Compound; Space group; System; Theory; Calculated band gap [eV]; experimental value
YLa3O6; Pm, no. 6; -1% equibiaxial strain in (001); HSE06@PBE; 5.51; -
Sr2F3Cl; R3m, no. 160; -; HSE06@PBE; 7.42; -
AlSc2P3; P-6m2, no. 187; -; DFT-LDA; 0.00; -
ordered Ge0.25Si0.75O2; Immm, no. 71; under 4 GPa; PBEsol+D3; 3.80; -
CrMo2Sc; P2/m, no. 10; -; DFT (PBEsol); 0.00; -
CdCa3O4; P4/mmm, no. 123; -; DFT-LDA; 1.74; -
GaTe; -; atomically thin sheet, +1% equibiaxial in-plane strain; PBE0@PBE; 2.74; -
wurtzite GaN; -; +1% uniaxial strain parallel to [11-20]; HSE06@PBE; 3.15; unstrained GaN (P63mc): band gap 3.44 eV (direct)
Pt2NCl; P-4m2, no. 115; -; optB88-vdW; 0.00; -
Zn2CdMgTe4; P3m1, no. 156; -; DFT (PBEsol); 0.91; -
B3 ZnO; -; +2% equibiaxial strain in (111); DFT-LDA; 0.48; unstrained ZnO (zinc blende, F-43m): band gap 3.27 eV
Janus SnSSe; P3m1; -; HSE06@PBE; 1.40; SnSSe (alloy, P-3m1): band gap 1.59 eV (nanostructure, diffuse reflectance)